compound & space group & system & functional & remark & computed bandgap energy [eV] & measured \\
\hline
h-BN & - & +2.4% [1-100] uniaxial strain & evGW0@r2SCAN & - & 6.0 & unstrained BN (hexagonal, P63/mmc): band gap 6.4 eV (approximate) \\
L21 Fe2MnGa & - & - & HSE06 & not the ground state & 0.0 & - \\
Co6ZnGaSi4 & No. 191 & - & HSE12s & - & 0.0 & - \\
MgAg2GeSe4 & No. 82 & -0.8% [100] uniaxial strain & LDA & - & 0.3 & - \\
MoW3N8 & No. 187 & - & HSE06 & - & 1.5 & - \\
BeO & No. 216 & ε_biax = -1.5% in the (001) plane & DD-r2SCANH & - & 10.5 & unstrained BeO (P63mc): band gap 10.4 eV \\
Li2SrSiS4 & No. 121 & - & HSE06 & - & 3.8 & band gap 3.94 eV (powder, 295 K, diffuse reflectance) \\
PtCu2 & P-3m1 & - & r2SCAN+rVV10+SOC & - & 0.0 & - \\
Cs3KS2 & No. 115 & - & PBEsol+SOC & - & 1.8 & - \\
K3Ta2BiO9 & No. 164 & +2.25% biaxial (0001) strain at constant perpendicular cell length & HISS & - & 3.6 & - \\
ZnO & R3m & - & HSE06 & - & 2.5 & ZnO (phase not stated): band gap 3.4 eV (bulk, experimental value) \\
LuGa2Ge2 & I4/mmm & - & optB88-vdW & - & 0.0 & - \\